First-principles data

Formula; Symmetry; System; Theory; Calculated minimum direct band gap [eV]; expt.
Na2Se (sodium selenide); #225; in the Na2S lattice; GW (G0W0 from PBEsol); 4.002; -
zinc-blende ZnSe; F-43m; -; HSE03; 2.321; band gap = 2.7 eV (p-type)
half-Heusler titanium cobalt antimonide; #216; biaxially strained by +1.2% in the (001) plane; DFT-PBEsol; 1.724; -
HfNiSi; F-43m; at 4 GPa; GW (G0W0 from PBE); 1.913; -
cubic BAs; F-43m; -3% biaxial strain in the (001) plane; PBE0@PBE; 4.559; unstrained BAs (zinc blende, F-43m): smallest direct gap = 4.12 eV (300 K, spectroscopic ellipsometry)
zinc-blende indium phosphide; #216; -0.5% uniaxial strain parallel to [111]; DFT-HSE06; 1.311; unstrained InP (F-43m): band gap = 1.29 eV (298 K)
zinc-blende cadmium sulfide; #216; biaxially strained by -1% in the (111) plane; PBE0; 2.853; unstrained CdS (sphalerite, F-43m): band gap = 2.42 eV (298 K)
ScGaN2; R-3m; +1% biaxial strain in the (0001) plane; HSEsol; 4.104; -
LaScO3 (lanthanum scandate); #187; pressurized to 6 GPa; B3LYP; 3.778; LaScO3 (Pnma) at ambient pressure: band gap = 6.0 eV (onset of optical conductivity)
AlAsIn2P2; #119; -; HSE06@PBE; 1.633; -
rutile tin dioxide; #136; pressurized to 6 GPa; DFT-HSE06; 2.981; SnO2 (tetragonal, P42/mnm) at ambient pressure: band gap = 3.6 eV
fluorite calcium fluoride; -; -; r2SCAN0; 10.88; smallest direct gap = 11.7 eV (fluorite, single crystal, Γ15-Γ1 interband transition, above exciton peak, reflection spectra)